DFT results

crystal	space group	case	functional	remark	result	lab value
tetragonal lanthanum tin oxide (La$_{3}$SnO$_{2}$)	I4/mmm	(110) surface	r2SCAN meta-GGA	-	surface energy σ 0.91 J/m2	-
cubic LaTiO$_{3}$	-	(100) surface	r2SCAN+rVV10	-	WF 2.36 eV	-
monoclinic barium bismuth oxide (Ba$_{2}$Bi$_{2}$O$_{5}$)	P2$_{1}$/c	(100) surface	r2SCAN meta-GGA	with the H2O split	energy change upon H$_{2}$O adsorption on a metal or metalloid ion -1.50 eV; H$_{2}$O adsorption energy minus NH$_{3}$ adsorption energy on a metal/metalloid cation -1.01 eV	-
triclinic Mn-Fe-Ga compound MnFe$_{4}$Ga	P$\bar{1}$	(100) surface	r2SCAN meta-GGA	-	WF 4.60 eV	-
Er2(SeO3)3	P-1	-	derived from HSE06, and from the study of self-trapping (r2SCAN, with the carrier's self-interaction removed), with any spin-orbit correction	4f levels left out	computed conduction band minimum relative to the small hole polaron level, with any spin-orbit correction to E$_{g}$ 3.27 eV	-
rhombohedral cesium potassium copper arsenide (CsK$_{2}$Cu$_{3}$As$_{2}$)	R$\bar{3}$m	-	r2SCAN meta-GGA	-	net magnetization 0.00 μB/atom	-
HfMoN2	R-3m	-	HSE06 hybrid DFT	-	crystal density 11.68 g/cm^3; formation energy ΔE$_{cp}$ relative to the most competing phases 220 meV atom⁻¹	-
hcp Fe	-	-	r2SCAN meta-GGA	-	atomic volume 12.2 Å^3/atom	Fe (Im-3m): volume 11.64 Å³/atom (10 K, diffraction)
tetragonal Zn$_{2}$AlPN$_{4}$	I$\bar{4}$	-	HSE06 hybrid DFT	-	electron complexity factor (HSE06) 1.6; HSE06 electron effective mass along the lightest direction 0.36 m_0; HSE06 electron effective mass along the heaviest direction 0.51 m_0; smallest HSE06 direct gap between the first and second conduction bands near the band edge 0.02 eV; assured electron complexity factor (HSE06) 1.6; assured conduction-band density of states effective mass at the HSE06 level 0.54 m_0	-
orthorhombic Y-Fe-Al compound YFe$_{2}$Al	Pmma	-	r2SCAN meta-GGA	-	atomic volume 17.4 Å^3/atom	-
trigonal zirconium oxide (Zr$_{16}$O)	P$\bar{3}$m1	no spin	r2SCAN meta-GGA	-	crystal density 6.47 g/cm^3; crystal binding energy relative to isolated atoms 5.85 eV atom⁻¹; DOS at the Fermi level 0.736 per eV per atom	-
trigonal lithium manganese nitride (Li$_{2}$MnN$_{2}$)	P$\bar{3}$m1	-	HSE06 hybrid DFT	-	computed smallest valence-to-conduction band separation at the same k-point 2.08 eV	-
monoclinic gallium selenide (Ga$_{2}$Se$_{3}$)	C2/c	-	r2SCAN meta-GGA	-	net magnetization 0.00 μB/atom	-
tetragonal SrSnO$_{3}$	-	-	r2SCAN meta-GGA	-	crystal density 6.37 g/cm^3; formation energy ΔE$_{cp}$ relative to the most competing phases 7 meV atom⁻¹; crystal binding energy relative to isolated atoms 5.16 eV atom⁻¹	SrSnO3 (perovskite, Pnma): density 6.434 g/cm³ (from unit-cell volume)
monoclinic nickel rhodium germanide (Ni$_{3}$RhGe$_{4}$)	Pm	(101) surface, no spin	r2SCAN meta-GGA	-	surface energy σ 1.53 J/m2	-
hexagonal Gd-Ga compound GdGa$_{3}$	P6$_{3}$/mmc	-	r2SCAN meta-GGA	-	largest local moment 7.10 μB; μ$_{0M}$ 0.00 T; absolute spin polarisation at the Fermi level 0.00 %; energy by which FM order is favored over the best competing order -19 meV per magnetic atom	-
tetragonal palladium indium sulfide (Pd$_{8}$In$_{2}$S)	P4/mmm	-	r2SCAN meta-GGA	-	modulus of rigidity 49 GPa; elastic modulus 134 GPa	-
orthorhombic lanthanum lutetium oxide (LaLuO$_{3}$)	Pnma	-	an estimate of Ce³⁺'s light (r2SCAN+U ΔSCF and a learned potential's force constants, scaled to measurement)	-	estimated Ce³⁺ 5d→4f emission energy 3.54 eV	-
orthorhombic strontium gallium oxide (Sr$_{2}$Ga$_{2}$O$_{5}$)	Pbca	(100) surface	r2SCAN meta-GGA	-	ionization potential (IP) 4.88 eV	-
tetragonal Sr-In-Bi compound SrInBi$_{2}$	P4/nmm	-	r2SCAN+rVV10	-	net magnetization 0.00 μB/atom	-
Cs2Pt3Se4	Fmmm	-	r2SCAN+rVV10	-	modulus of rigidity 11 GPa; elastic modulus 28 GPa	-
FeSi-type CoSi	-	(210) surface, no spin	r2SCAN meta-GGA	-	WF 4.89 eV	CoSi (P213): work function 4.87 eV (polycrystal)
monoclinic La-Pd-In compound LaPd$_{2}$In$_{2}$	P2$_{1}$/m	neutral indium vacancy	r2SCAN meta-GGA	-	change in total supercell magnetisation on introducing a vacancy 0.00 μB	-
hexagonal hafnium selenide (Hf$_{2}$Se)	P6$_{3}$/mmc	-	r2SCAN, Reuss's bound at 300 K	-	B$_{R}$ (300 K, r2SCAN) 119.2 GPa	-
tetragonal Sr-Ni-Sn compound SrNi$_{4}$Sn$_{2}$	I4/mcm	-	r2SCAN meta-GGA	-	incompressibility 111 GPa	-
Zr9Cu2Bi6	P312	no spin	r2SCAN+rVV10	-	atomic volume 22.6 Å^3/atom	-
bixbyite In$_{2}$O$_{3}$	Ia$\bar{3}$	-	r2SCAN meta-GGA	-	crystal density 7.04 g/cm^3; formation energy ΔE$_{cp}$ relative to the most competing phases -519 meV atom⁻¹; crystal binding energy relative to isolated atoms 4.51 eV atom⁻¹	density 7.143 g/cm³ (cubic, Tl2O3 type), cohesive energy 4.49 eV per atom
monoclinic TiSn$_{23}$Ge$_{8}$Te$_{32}$	Cm	-	r2SCAN+rVV10	the magnetic order is undecided	net magnetization 0.03 μB/atom	-
triclinic lead titanium oxide (Pb$_{5}$Ti$_{5}$O$_{14}$)	P1	-	r2SCAN+U+rVV10	-	net magnetization 0.00 μB/atom	-
Sc2Ta2C3	C2/m	-	r2SCAN meta-GGA	-	formation energy -0.73 eV atom⁻¹	-
monoclinic ZnPSeS$_{2}$	C2/m	-	HSE06 hybrid DFT	-	computed electronic band gap 2.79 eV	-
rhombohedral yttrium iridium oxide (Y$_{3}$IrO$_{6}$)	R$\bar{3}$	-	r2SCAN meta-GGA	-	electronic part of the relative permittivity at the r²SCAN level 4.65	-